DFT results

ZrNBr, P substituting for N in a sheet, 1 in 8 by HSE06@PBE (remark: doubtful) → electron affinity χ 4.1 eV
Bi₂O₃ (bismuth oxide) [R3̄c], (0001) facet, film 4.6 angstroms in thickness by GGA-PBEsol → electron affinity χ 2.7 eV
2H-tungsten disulfide, isolated sheet, layer count 3 by r2SCAN+rVV10 → electron affinity χ 4.1 eV; vs expt.: WS2 (R3m): electron affinity = 3.62 eV (film, 1 layer, inverse photoemission with UPS)
Ga5P2As2Sb [Cm], (010) surface, 8.0 Å film by PBE0@PBE → electron affinity χ 3.4 eV
wurtzite gallium arsenide, (101̄0) facet, film 3.4 angstroms in thickness by GGA-PBEsol → electron affinity χ 3.4 eV; vs expt.: GaAs (F-43m): electron affinity = 4.07 eV (300 K)
NaSi₂N₃ [Cmc2₁], (110) facet, film 14.3 angstroms in thickness by GGA-PBE → electron affinity χ 1.2 eV
ordered GeS₀.₅Se₀.₅ [P2₁/m], isolated sheet, layer count 3 by MS2 → electron affinity χ 3.6 eV
InAs (indium arsenide) [Pa3̄], (001) facet, film 3.7 angstroms in thickness by r²SCAN → electron affinity χ 3.6 eV; vs expt.: InAs (phase not stated): electron affinity = 4.9 eV (vacuum-cleaved surface)
MgZnO2, (001) film, about 11 Å thick by WC → electron affinity χ 3.1 eV
ordered InP₀.₆As₀.₄ [I4̄m2], (100) facet, film 8.6 angstroms in thickness by TPSS → electron affinity χ 4.0 eV
MoSeTe [P3̄m1], isolated sheet, number of layers: 1 by RPBE (remark: doubtful) → electron affinity χ 4.0 eV
ordered CsCl₀.₅Br₀.₅ [R3̄m], (101̄0) facet, film 4.4 angstroms in thickness by GGA-PBEsol → electron affinity χ 1.7 eV
ordered Ge₀.₂₅Si₀.₇₅ [Pmma], (110) facet, slab thickness 6.9 Å, H-passivated by LDA → electron affinity χ 3.7 eV
3R-MoSe2 [R3m], sheet, 3 layers by LDA (remark: doubtful) → electron affinity χ 4.4 eV
NaCl-type rubidium bromide, (001) facet, film 17.0 angstroms in thickness by GGA-PBEsol → electron affinity χ 1.6 eV
InGaAsSb [R3m], (112̄0) facet, film 4.4 angstroms in thickness by PBEsol+D3(BJ) → electron affinity χ 3.9 eV
Al4As3Sb [Cm], (010) surface, 10.3 Å film by r²SCAN → electron affinity χ 4.4 eV
2H-tin disulfide [P3̄m1], isolated sheet, layer count 5 by LDA → electron affinity χ 5.4 eV; vs expt.: SnS2 (P-3m1): electron affinity = 4.24 eV
InGaNSb [R3m], (112̄0) facet, film 3.9 angstroms in thickness by GGA-PBEsol → electron affinity χ 3.7 eV
ordered Ga₀.₅Al₀.₅P [R3m], (112̄0) facet, film 5.8 angstroms in thickness by HSE06@PBE → electron affinity χ 4.8 eV
ordered W₀.₅Mo₀.₅Te₂ [C2/m], isolated sheet, number of layers: 1 by GGA-PBEsol → electron affinity χ 3.7 eV
4H-silicon carbide, (101̄0) facet, slab thickness 10.7 Å, H-passivated by GGA-PBEsol → electron affinity χ 2.5 eV
ordered In₀.₂₅Al₀.₇₅N [Cm], (010) facet, film 8.0 angstroms in thickness by HSE03 → electron affinity χ 3.5 eV
ordered Sb₂Se₀.₅Te₂.₅ [P2/m], isolated sheet, layer count 2 by r²SCAN → electron affinity χ 4.3 eV